DFT results

SC16 GaAs (Pa-3), -4.5% uniaxial strain along [111] | GFN1-xTB (tight binding) | atomic volume: 21.7 Å³/atom; vs experimental value: unstrained GaAs (F-43m): volume = 22.59 Å³/atom (diffraction)
chalcopyrite copper indium telluride, (001) plane strained biaxially by +2%, remaining dimensions unchanged | hybrid DFT (HSE06) | mean nearest-neighbour (NN) spacing: 2.701 Å | smallest first-neighbour distance of copper: 2.654 Å | maximum first-shell bond length around copper: 2.654 Å
Co3Ni (Pmmn, No. 59) | SevenNet-l3i5 (machine-learned potential) | ΔHf: -0.01 eV per atom
Mn2NiPdAl4 (Pmmm), +3% biaxial strain in the (001) plane | MACE-MPA-0 (machine-learned potential) | atomic volume: 13.6 Å³/atom
LiAgVF6 (P312, No. 149), using the NaLiVF6 cell parameters | hybrid DFT (HSE06) | net magnetization: 0.11 μ_B/atom
Ti2RuNiBi2 (I-42d, No. 122), using the Zr2RuNiBi2 cell parameters | LC-ωPBE | calculated band-gap energy: 4.28 eV
CdWN2 (P63/mmc, No. 194) | MACE-MPA-0 (machine-learned potential) (remark: doubtful: it relaxed to a cell whose proportions differ from the given one's by over 8%; without LO-TO splitting) | top zone-centre optical mode: 640 cm^-1
CaLaY2Te4 (P2/m) | DFT (r2SCAN) | ΔHf: -1.70 eV per atom
WMoS3Se, sheet | revTPSS | effective mass of electrons: 0.40 mₑ
ZrVN2 (P3m1), -1% biaxial strain in the (0001) plane | DFT (r2SCAN) | length of lattice vector a: 3.098 Å | unit-cell parameter c: 14.86 Å | ρ: 6.864 g/cc | mean nearest-neighbour (NN) spacing: 2.149 Å | smallest first-neighbour distance of zirconium: 2.211 Å | maximum first-shell bond length around zirconium: 2.248 Å
VPtTe4 (P2/m, No. 10) | vdW-DF2 | atomic volume: 30.3 Å³/atom
Hg2Zn5S7 (I-4m2, No. 119), biaxial ε∥ = -3%, (001) plane | DFT (PBEsol) | atomic volume: 20.3 Å³/atom
C6Cl2N2S4 (P21/c), at 2 GPa | mBEEF | calculated direct gap Eg,dir: 0.948 eV
CuZrP2 (P4/nmm, No. 129), at p = 3 GPa | PET-OMat-S (machine-learned potential) | atomic volume: 14.7 Å³/atom
ordered BeSiP1.5As0.5 (C2, No. 5) | DFT (r2SCAN) | effective mass of electrons: 0.34 mₑ
ordered Ag2GeS2Te0.5Se0.5 (Cm, No. 8), biaxial ε∥ = -2%, (001) plane | evGW0@r²SCAN | calculated band-gap energy: 1.38 eV